Computed values

compound; symmetry; case; lab value; functional; remark; result
orthorhombic ordered PbS₀.₅Se₀.₅; #38; -; -; r²SCAN+rVV10; -; cell volume per atom 27 Å^3/atom
monoclinic PtPd₂NiSi₄; #6; -; -; MACE-MPA-0 (machine-learned potential); -; bulk elastic modulus 155 GPa
AgLiBeS2; I-4m2; -; -; PET-OMat-S (machine-learned potential); -; cell volume per atom 16 Å^3/atom
rhombohedral Mg₆ZnS₇; #166; -0.75% biaxial strain parallel to (0001); -; r2SCAN; -; calculated direct gap Eg,dir 2.793 eV
hexagonal BN; #194; -1% biaxial strain parallel to (0001); -; GFN1-xTB (tight binding); -; lowest zone-center optical phonon frequency (negative if imaginary) 16.62 cm^-1
trigonal Sn₂S₂SeTe; #156; -2% biaxial strain parallel to (0001); -; PBE+D3(BJ); -; lattice strain Δd/d0 of the (0001) planes 1.904 %
tetragonal ordered Mg₀.₂₅Zn₀.₇₅O; #121; -; -; PBEsol; -; lowest zone-center optical phonon frequency (negative if imaginary) 135.2 cm^-1
rhombohedral InGaAl₂O₆; #146; -; -; LDA; doubtful; directionally averaged hole effective mass (harmonic mean) 1.631 mₑ
tetragonal Hf₅C₂N₃; #139; uniaxial strain ε = -1.2% along [001]; -; PET-OMat-S (machine-learned potential); -; "E(ε) − E(0) 2.674 meV atom⁻¹; uniaxial tensile stress (negative in compression) -6.026 GPa"
tetragonal LuS₂; #129; -; -; PBE; doubtful: it includes the strain energy of another functional's geometry; E_form -1.6 eV/atom
orthorhombic BrF₃; #36; uniaxial strain ε = +3% along [001]; -; HSE06@PBE; -; calculated direct gap Eg,dir 4.244 eV
trigonal PbSi₅Ge₆; #156; -; -; PBE; -; cell volume per atom 23 Å^3/atom
monoclinic Hg₄Zn₄S₅Se₃; #8; -; -; PBEsol; -; "length of lattice vector a 15.05 Å; unit-cell parameter b 4.022 Å; unit-cell parameter c 14.02 Å; theoretical density 6.484 g/cm³; mean NN distance 2.401 Å; cell angle beta (conventional cell) 118.1 deg"
tetragonal HfTaC₂; #123; -; -; LDA; doubtful: it includes the strain energy of another functional's geometry; E_form -0.9 eV/atom
rhombohedral Li₂BiNbO₆; #148; -; -; PBE; -; "directionally averaged hole effective mass (harmonic mean) 2.231 mₑ; VRH shear modulus G 74.63 GPa; E_VRH 185.1 GPa; stiffness matrix element C11 218.0 GPa; stiffness matrix element C12 53.33 GPa"
triclinic CrBr₂; #2; -; CrBr2 (monoclinic, C2/m): density 4.36 g/cm³; rev-vdW-DF2; -; "length of lattice vector a 3.584 Å; unit-cell parameter b 3.937 Å; unit-cell parameter c 6.213 Å; theoretical density 4.485 g/cm³; mean NN distance 2.520 Å"
cubic NaMgF₃; -; -; NaMgF3 (perovskite, Pnma): bulk modulus 75.7 GPa (298 K, adiabatic, Voigt-Reuss-Hill average); PBEsol; -; bulk elastic modulus 75 GPa
monoclinic InB₂N₂P; #8; -; -; PBEsol; -; cell volume per atom 15 Å^3/atom
beta-GaSe; -; -; band gap 2.01 eV (295 K, photoluminescence peak); HSE06@PBE; -; calculated bandgap energy 1.6 eV
TiNbCo4; R-3m; -; -; MACE-MPA-0 (machine-learned potential); -; E_form -0.2 eV/atom
orthorhombic HfZrSi₂O₈; #21; -; HfZrSi2O8 (alloy, I41/amd): highest zone-centre phonon 1014 cm⁻¹ (Raman spectroscopy); PBE; without LO-TO splitting; highest phonon wavenumber at q = 0 (without LO–TO splitting) 865 cm^-1
InCuH2O2; C2; at 8 GPa; -; PBEsol; -; cell volume per atom 10 Å^3/atom
monoclinic TiSi₂O₆; #5; -; -; PET-OMAD-S+D3(BJ) (machine-learned potential); -; cell volume per atom 14 Å^3/atom
CuIn2; Amm2; at 1.5 GPa; -; PET-OMAD-S (machine-learned potential); -; cell volume per atom 21 Å^3/atom
hexagonal CrVAs₂Cl₂; #187; using the CrTaAs₂Cl₂ cell parameters; -; rev-vdW-DF2; -; total magnetic moment per atom 0.1 Bohr magnetons per atom
rhombohedral LuIn₂GaO₆; #146; -; -; r²SCANh; -; calculated direct gap Eg,dir 3.442 eV
WMoSe2Te2; P3m1; +1.5% uniaxial strain along [11-20], other dimensions held; -; rev-vdW-DF2; -; "directionally averaged hole effective mass (harmonic mean) 1.100 mₑ; E(ε) − E(0) 2.293 meV atom⁻¹; uniaxial tensile stress (negative in compression) 2.183 GPa"
orthorhombic HfWTi₂O₈; #35; -; -; HSE06; -; maximum spin magnetic moment on a single atom 0.487 μ_B
In2GaAsSb2; Imm2; +3.6% biaxial strain in the (010) plane, other dimensions held; -; PBEsol; without LO-TO splitting; highest phonon wavenumber at q = 0 (without LO–TO splitting) 198 cm^-1
gamma-Si₃N₄; -; -; Si3N4 (P63/m): volume 10.40 Å³/atom (295 K, diffraction); PBEsol; -; cell volume per atom 8 Å^3/atom
trigonal ordered HgS₀.₅Se₀.₅; #156; (0001) biaxial strain, ε∥ = -2.25%, ε⊥ = 0; -; PBE; without LO-TO splitting; highest phonon wavenumber at q = 0 (without LO–TO splitting) 245 cm^-1
GaTe; -; sheet, using the GaSe cell parameters; -; PBE; -; conduction band minimum below the vacuum level 3.7 eV